Computed values

Calculations on a nanosheet of HfSTe with DFT-r2SCAN yield a CBM depth below vacuum of 4.62 eV.
Calculations on Li2Zn3Te4 (space group P-43m) (-1.6% biaxial strain in the (111) plane) with DFT-PBEsol yield a strain energy per atom of 3.188 meV/atom and an average in-plane normal stress (+ tensile, − compressive) of -1.216 GPa.
With SevenNet-0+D3(BJ) (machine-learned potential), we obtain for YScInN3 (space group I4mm) a V/N of 12.9 Å^3/atom.
Calculations on Sc5InN6 (space group P4/mmm) with vdW-DF-cx yield a V/N of 11.6 Å^3/atom.
Calculations on LaSiGeTaO8 (space group I-4m2) (-0.75% biaxial strain in the (100) plane) with AM05 (remark: doubtful) yield an electron band mass of 2.07 mₑ.
Calculations on In2Ga2AlAs5 (space group R3m) (uniaxial [11-20] strain of +1%, laterally clamped) with PET-OMat-S (machine-learned potential) yield a strain energy per atom of 0.787 meV/atom and a stress along the uniaxial loading direction (positive for tension) of 0.965 GPa.
With SCAN, we obtain for a nanosheet of SnPS3 a calculated minimum direct energy gap of 2.020 eV.
Calculations on spinel MgLu2Se4 with DFT-PBE yield a theoretical density of 5.986 g/cm3, a nearest-neighbor distance averaged over all atoms of 2.668 angstrom, a lattice parameter a of 11.53 angstrom and an average distance from the Lu site to its 6 nearest neighbors of 2.818 angstrom. Experimentally, it has a = 11.43 Å (powder, experimental value quoted from ICSD).